At the PET-OMAD-S (machine-learned potential) level, BAl$_{6}$P$_{6}$As (R3m, #160) shows a volume per atom of 19.5 A^3/atom.
At the DFT-PBEsol level, SrRa$_{3}$Te$_{4}$ (Cmmm, #65) shows a ΔE$_{f}$ of -1.66 eV atom⁻¹.
At the DFT-PBEsol level, CsPdO6Br (P312) shows a static dielectric constant of 9.0.
At the r2SCAN+D3(BJ) level, Pt$_{4}$S$_{5}$Se$_{3}$ (Pm, #6) shows a volume per atom of 19.6 A^3/atom.
At the rev-vdW-DF2 level, GeO (germanium(II) oxide) (Pmn2$_{1}$, #31) (remark: without LO-TO splitting) shows a highest-frequency Γ mode without LO–TO splitting of 578 1/cm.
According to DFT (r2SCAN), InGa$_{4}$N$_{5}$ (Immm, #71) has a volume per atom of 10.1 A^3/atom.
According to r2SCAN+D3(BJ), MgCaCs$_{2}$F$_{6}$ (Fm-3m, #225) has a volume per atom of 16.1 A^3/atom.
At the r2SCAN+SOC level, RbCsAg3AuAs2 (Cm) shows a volume per atom of 33.8 A^3/atom.
At the PET-MAD-S 1.6 (machine-learned potential) level, Ca$_{2}$BaI$_{5}$Br (Cm, #8) shows a S-wave velocity of the polycrystalline material of 1.307 km/s and a Debye temperature (elastic) of 123.4 K.
At the DFT-PBEsol level, Ga (gallium) (Cmcm, #63) (under an applied pressure of 9 GPa) shows a volume per atom of 16.3 A^3/atom. When Ga (Cmcm) at ambient pressure is measured, the volume is 18.68 Å³/atom (257 K, diffraction).
According to WC, GaAgBa$_{2}$ (R3m, #160) has a D(E) averaged from about 0.2 eV below to about 0.2 eV above E$_{F}$ of 0.697 states/eV per atom.
At the DFT (LDA) level, Zn$_{3}$Pt$_{2}$Ca (P6/mmm, #191) shows a ΔE$_{f}$ of -0.64 eV atom⁻¹.